BaAgGaGe2 in I-4m2, Zn substituting for Ga, 1 in 5 by DFT-r2SCAN -> lattice constant a 4.618 Å, lattice constant c 10.65 Å, mean distance from the doped site to its 4 nearest neighbours 2.673 Å, change in volume per atom -0.726 %
Ba2SrRuO6 in R-3, Cl substituting for O, 1 in 24 by DFT-r2SCAN (remark: not the ground state) -> lattice constant a 6.173 Å, lattice constant c 14.75 Å, mean distance from the doped site to its nearest neighbour 2.451 Å, change in volume per atom 3.168 %
Y3ZnGa3Ge2 in P-62m by DFT-r2SCAN -> lattice constant a 7.104 Å, lattice constant c 4.114 Å, density 6.340 g/cm³, mean distance to the nearest neighbour 2.746 Å, shortest distance between two atoms 2.691 Å
L12 Fe3Ga in Pm-3m, lead replacing iron, substitution level 1/24 by DFT-PBEsol -> lattice constant a 3.636 Å, mean distance from the doped site to its 12 nearest neighbours 2.694 Å, change in volume per atom 3.166 %
Cs2TlAs in Amm2 by DFT-HSE06 -> lattice constant a 4.465 Å, lattice constant b 5.744 Å, lattice constant c 14.02 Å, density 5.035 g/cm³, mean distance to the nearest neighbour 3.317 Å, shortest distance between two atoms 2.797 Å
WO2F2 in Cmcm by r2SCAN+rVV10 -> lattice constant a 5.438 Å, lattice constant b 5.473 Å, lattice constant c 8.299 Å, density 6.827 g/cm³, mean distance to the nearest neighbour 1.810 Å, mean distance from W to its 6 nearest neighbours 1.914 Å
PdS in P-3m1, Cl substituting for S, under +2% of biaxial strain in the (0001) plane, 1 in 18 by DFT-PBEsol -> lattice constant a 3.658 Å, lattice constant c 5.555 Å, mean distance from the doped site to its 6 nearest neighbours 2.672 Å, change in volume per atom 0.361 %
GaN, vanadium replacing gallium, substitution level 1/24 by DFT-r2SCAN -> lattice constant a 3.188 Å, lattice constant c 5.184 Å, mean distance from the doped site to its 4 nearest neighbours 1.980 Å, change in volume per atom 0.350 %
Sc3SiC in Pm-3m, indium replacing silicon, doped with 12.5% indium by DFT-r2SCAN -> lattice constant a 4.433 Å, mean distance from the doped site to its 12 nearest neighbours 3.181 Å, change in volume per atom 1.026 %
YSc2In3N6 in P4/mmm, zirconium replacing yttrium, substitution level 1/4 by DFT-r2SCAN -> lattice constant a 3.283 Å, lattice constant c 13.89 Å, mean distance from the doped site to its 6 nearest neighbours 2.250 Å, change in volume per atom -1.027 %
La3RuSn in P2_1/m by DFT-PBEsol -> lattice constant a 5.927 Å, lattice constant b 7.235 Å, lattice constant c 7.199 Å, density 7.485 g/cm³, mean distance to the nearest neighbour 2.722 Å, β of the conventional cell 113.8 °
Ta2N in P-31m by DFT-r2SCAN -> lattice constant a 5.298 Å, lattice constant c 4.936 Å; vs experiment: a = 5.285, c = 4.919 Å (β)
AuOCl in R-3 by DFT-HSE06 -> lattice constant a 13.73 Å, lattice constant c 6.483 Å; vs experiment: a = 13.624, c = 6.376 Å (diffraction)
AlB2-type HfB2 in P6/mmm, Fe substituting for Hf, 1 in 8 by DFT-r2SCAN -> lattice constant a 3.114 Å, lattice constant c 3.439 Å, mean distance from the doped site to its 12 nearest neighbours 2.466 Å, change in volume per atom -2.328 %
A15 Nb3Ge, potassium replacing niobium, substitution level 1/24 by DFT-PBEsol -> lattice constant a 5.139 Å, mean distance from the doped site to its 14 nearest neighbours 3.094 Å, change in volume per atom 1.982 %
Ag2CdSiS2Se2 in Fmm2, O substituting for S, 1 in 8 by DFT-r2SCAN -> lattice constant a 7.853 Å, lattice constant b 8.125 Å, lattice constant c 11.70 Å, mean distance from the doped site to its nearest neighbour 1.627 Å, change in volume per atom -2.583 %
ilmenite LiNbO3 by DFT-r2SCAN -> lattice constant a 5.210 Å, lattice constant c 14.22 Å; vs experiment: a = 5.212, c = 14.356 Å (diffraction)
NaLiTe in Pnma, bromine replacing tellurium, substitution level 1/8 by DFT-PBEsol -> lattice constant a 7.673 Å, lattice constant b 4.566 Å, lattice constant c 8.329 Å, mean distance from the doped site to its 9 nearest neighbours 3.085 Å, change in volume per atom 1.291 %
Hg6SeTe5 in P2, iodine replacing tellurium (site 1 of 3), substitution level 1/10 by DFT-r2SCAN -> lattice constant a 7.936 Å, lattice constant b 4.672 Å, lattice constant c 10.40 Å, mean distance from the doped site to its 4 nearest neighbours 3.370 Å, change in volume per atom -0.099 %
15R-ZnS in R3m by DFT-r2SCAN -> lattice constant a 3.808 Å, lattice constant c 46.72 Å, density 4.138 g/cm³, mean distance to the nearest neighbour 2.332 Å, shortest distance between two atoms 2.332 Å; vs experiment: a = 3.822, c = 46.79 Å (15R, hexagonal axes); ZnS (phase not stated): density = 4.08 g/cm³ (CVD material)
MnPt12In3 in P4/mmm, magnesium replacing indium (site 1 of 2), substitution level 1/6 by DFT-PBEsol -> lattice constant a 3.959 Å, lattice constant c 15.77 Å, mean distance from the doped site to its 12 nearest neighbours 2.790 Å, change in volume per atom -0.743 %
MgAg2TiS4 in I-4 by DFT-HSE06 -> lattice constant a 5.770 Å, lattice constant c 11.02 Å, density 3.767 g/cm³, mean distance to the nearest neighbour 2.368 Å, shortest distance between two atoms 2.268 Å
CoGa4Al in I4/mcm, lead replacing aluminum, substitution level 1/4 by DFT-r2SCAN -> lattice constant a 6.332 Å, lattice constant c 9.596 Å, mean distance from the doped site to its 2 nearest neighbours 2.507 Å, change in volume per atom 4.519 %
MnGa4 in R-3m, titanium replacing gallium, substitution level 1/24 by DFT-PBEsol -> lattice constant a 7.811 Å, lattice constant c 4.780 Å, mean distance from the doped site to its 2 nearest neighbours 2.499 Å, change in volume per atom 0.454 %
B2 TiRu in Pm-3m, Rh substituting for Ru, 1 in 16 by DFT-r2SCAN -> lattice constant a 3.067 Å, mean distance from the doped site to its 8 nearest neighbours 2.675 Å, change in volume per atom -0.022 %
LaMnRhGe2 in I-4m2, cobalt replacing rhodium, substitution level 1/6 by DFT-PBEsol (remark: doubtful) -> lattice constant a 4.084 Å, lattice constant c 10.68 Å, mean distance from the doped site to its 4 nearest neighbours 2.361 Å, change in volume per atom -0.825 %
Mn3ZnC2 in P6_3/mmc by DFT-r2SCAN -> lattice constant a 2.892 Å, lattice constant c 17.35 Å
cubic TiS2 in Fd-3m, iridium replacing titanium, substitution level 1/16 by DFT-r2SCAN -> lattice constant a 9.783 Å, mean distance from the doped site to its 6 nearest neighbours 2.408 Å, change in volume per atom -0.837 %
NbAl3 in Pm-3m by DFT-r2SCAN -> lattice constant a 3.970 Å, density 4.615 g/cm³, mean distance to the nearest neighbour 2.807 Å, mean distance from Nb to its 12 nearest neighbours 2.807 Å; vs experiment: NbAl3 (I4/mmm): density = 4.54 g/cm³
MgZrAl in P-62m, zinc replacing aluminum (next to 2 Al, 3 Mg and 6 Zr), substitution level 1/9 by DFT-r2SCAN -> lattice constant a 7.870 Å, lattice constant c 3.322 Å, mean distance from the doped site to its 11 nearest neighbours 2.983 Å, change in volume per atom -0.395 %
Pd2Ni in C2/m, silver replacing palladium (12-fold site), substitution level 1/24 by DFT-PBEsol -> lattice constant a 10.18 Å, lattice constant b 2.717 Å, lattice constant c 6.076 Å, mean distance from the doped site to its 12 nearest neighbours 2.719 Å, change in volume per atom 0.370 %
ZrNbTe4 in P-3m1, chromium replacing niobium, substitution level 1/4 by rVV10 -> lattice constant a 3.897 Å, lattice constant c 13.46 Å, mean distance from the doped site to its 6 nearest neighbours 2.791 Å, change in volume per atom 0.329 %